DFT results

Compound  Space group  Case  Theory  Result  experiment
BaPd2Te4  P21/m  -  hybrid DFT (HSE06)  ΔHf -0.90 eV per atom  -
tetragonal zircon BiVO₄  -  -  MACE-MPA-0 (machine-learned potential)  volume per atom 14.8 Å³ per atom  volume 14.63 Å³/atom (diffraction)
vacancy-ordered double perovskite Cs₂TeI₆  -  -  hybrid DFT (HSE06)  computed minimum vertical band gap 2.227 eV  -
Ga4Al3N2As5  Imm2  -  DFT (r2SCAN)  ρ 4.793 g/cc; average nearest-neighbor distance 2.267 Å; a 3.767 Å; lattice constant b 3.803 Å; lattice parameter c 36.88 Å; N-site bond length averaged over the 4 nearest neighbours 2.102 Å  -
ScFeC₂  Amm2, orthorhombic  +0.8% (001) biaxial strain  DFT (PBEsol)  magnetic moment 0.22 μB per atom  -
CrTi₂HfN₄  R3m, rhombohedral  -  DFT (PBEsol)  a 3.043 Å; lattice parameter c 28.75 Å; ρ 8.259 g/cc; average nearest-neighbor distance 2.109 Å; smallest first-neighbour distance of titanium 2.117 Å; maximum first-shell Ti–neighbour separation r_max 2.139 Å  -
Fe₂PtNiN  P4/mmm, tetragonal  10 GPa  SevenNet-0 (machine-learned potential)  G_VRH 68.47 GPa; E_VRH 182.8 GPa; C11 314.7 GPa; C12 109.3 GPa; C13 131.9 GPa; C33 287.6 GPa  -
CsNbO3  P4mm  -  DFT (PBEsol)  G_VRH 31.11 GPa; E_VRH 81.15 GPa; C11 148.3 GPa; C12 95.82 GPa; C13 46.03 GPa  -
LaLuTa₂N₄O₂  Fmm2, orthorhombic  -  vdW-DF-cx  directionally averaged hole effective mass (harmonic mean) 0.423 m_e  -
ordered Sr₀.₅Ca₀.₅SO₄  R3̄, rhombohedral  -  LAK  directionally averaged hole effective mass (harmonic mean) 2.851 m_e  -
Fe₆AlSnC₂  P4/mmm, tetragonal  ordered P4/mmm structure with 33% unlike-atom pairs  DFT (r2SCAN)  magnetic moment 1.14 μB per atom  -
VMnAl₂  P4/mmm, tetragonal  -3% (001) biaxial strain  HISS  DOS within ~0.2 eV of EF 0.292 states/eV per atom; spin polarization P close to the Fermi level -56.63 %; largest local spin magnetic moment μ_spin 3.450 μ_B  -